Computed values

AuPd2Sn [P4/mmm], on the lattice of AuAg2Sn
functional: PBEsol
resistivity–mean free path product in the basal plane: 14.15 10⁻¹⁶ Ω m²
bulk resistivity × MFP, c direction: 9.010 10⁻¹⁶ Ω m²

Ag2ZnSiSe4 [I-4]
functional: r2SCAN
remark: without LO-TO splitting
highest phonon wavenumber at q = 0 (without LO–TO splitting): 394 cm^-1

Sr2Ag [Pnnm]
functional: r²SCAN+SOC
electronic DOS in a window of about ±0.2 eV centered on the Fermi energy: 0.684 states/eV per atom

MgPbP2O8 [C2/m]
functional: PBEsol
remark: without LO-TO splitting
highest phonon wavenumber at q = 0 (without LO–TO splitting): 1204 cm^-1

AgLiSn2Br6 [R3]
functional: PBEsol
formation energy from the elements: -0.94 eV/atom

TaAs [P-62m]
functional: optB86b-vdW
electronic DOS in a window of about ±0.2 eV centered on the Fermi energy: 0.460 states/eV per atom

RbKPtC2 [P3m1]
functional: PBEsol
me*: 0.26 mₑ

Al4BP5 [R3m]
functional: PET-OMAD-S (machine-learned potential)
Voigt–Reuss–Hill shear modulus: 46.35 GPa
Young's modulus (Voigt–Reuss–Hill average): 118.7 GPa
C11: 149.6 GPa
C12: 58.70 GPa
C13: 50.75 GPa
C33: 195.6 GPa

Rh2GaB2 [I4/mmm]
functional: r2SCAN
bulk resistivity × MFP, c direction: 38.26 10⁻¹⁶ Ω m²

Mn2FeNi [Pmm2], at 4 GPa
functional: r²SCAN+rVV10
calculated VBM–CBM gap: 0.00 eV

In2GaN2As [P3m1]
functional: r2SCAN
electronic DOS in a window of about ±0.2 eV centered on the Fermi energy: 0.082 states/eV per atom

Rb3TaTe2Po2 [Fmm2]
functional: PBEsol
mean atomic volume: 42.9 Å3/atom

AgInTe2 [I-42m]
functional: r2SCAN
highest Gamma-point phonon wavenumber of the calculated cell: 207.2 cm^-1

Cu3Mn [R-3m]
functional: HSE06
remark: not the ground state
mean atomic volume: 13.3 Å3/atom

Sc2Ni8AlIn [Immm]
functional: PBEsol
longitudinal wave velocity of the polycrystalline aggregate: 5.889 km s⁻¹
polycrystalline shear wave velocity: 3.132 km s⁻¹
θD from elastic constants: 437.4 K

In4O5Te [C2/m]
functional: r2SCAN
ρ: 6.412 g/cm3
average nearest-neighbour interatomic distance: 2.148 Å
length of lattice vector a: 13.26 Å
unit-cell edge length b: 3.539 Å
lattice parameter c: 7.978 Å
β (conventional cell): 112.6 °

YGa4AlN6 [P3m1]
functional: vdW-DF3-opt1
formation energy from the elements: -0.86 eV/atom

Ti2AlN [R3m]
functional: HISS
calculated VBM–CBM gap: 0.00 eV
lab value: Ti2AlN (MAX phase, P63/mmc): band gap 0 eV (a metal, no gap)

Ta5Pd2 [I4/mmm], (001) plane strained biaxially by +1.6%
functional: LAK
electronic DOS in a window of about ±0.2 eV centered on the Fermi energy: 0.832 states/eV per atom

Ru2Co [P6_3/mmc]
functional: r2SCAN
electronic DOS in a window of about ±0.2 eV centered on the Fermi energy: 0.885 states/eV per atom
spin polarisation near the Fermi level: -2.25 %
largest local spin magnetic moment μ_spin: 1.760 μ_B

HfRuIrAl [F-43m]
functional: MACE-MPA-0 (machine-learned potential)
Voigt–Reuss–Hill shear modulus: 99.48 GPa
Young's modulus (Voigt–Reuss–Hill average): 261.1 GPa
C11: 334.2 GPa
C12: 180.4 GPa
C44: 118.2 GPa
VRH Poisson's ratio: 0.312

Ge3Si [R3m], (0001) plane strained biaxially by +2%
functional: r2SCAN
calculated VBM–CBM gap: 0.28 eV

Zn5Hg2S6Se [Imm2]
functional: HSE06
calculated minimum vertical band gap: 1.424 eV

Ba2Pd3Ga [Pmm2]
functional: HSE06
calculated VBM–CBM gap: 0.00 eV

TaRhNi4 [F-43m], (001) plane strained biaxially by -1.5%
functional: HSE06
mean atomic volume: 11.7 Å3/atom

beta-MgAgSb [P4/nmm]
functional: PBEsol
mean atomic volume: 21.7 Å3/atom
lab value: MgAgSb (I-4c2): volume 22.27 Å³/atom (diffraction)

antiperovskite Ca3SnO, -3% [111] uniaxial strain
functional: r2SCAN
elastic strain energy: 8.418 meV per atom
uniaxial stress (tension positive): -4.072 GPa

Ti2MoAu [Fm-3m]
functional: MS2
electronic DOS in a window of about ±0.2 eV centered on the Fermi energy: 0.925 states/eV per atom
Fermi velocity averaged over the Fermi surface: 3.090 10⁵ m/s

Ti2HgCl4 [C2/m], at 0.5 GPa
functional: HSE06+D3(BJ)
calculated VBM–CBM gap: 0.58 eV

FeB [Cmcm], (001) plane strained biaxially by +2.4%
functional: WC
net spin moment: 0.79 μ_B/atom
lab value: unstrained FeB (beta-FeB type, Pnma): saturation moment per atom 0.55 μB (4 K, magnetometry)

sulvanite-type Cu3VTe4
functional: AK13
calculated minimum vertical band gap: 1.094 eV

Hf2Ge [I4/mcm], +1.5% [100] uniaxial strain
functional: rev-vdW-DF2
remark: doubtful
electronic DOS in a window of about ±0.2 eV centered on the Fermi energy: 0.380 states/eV per atom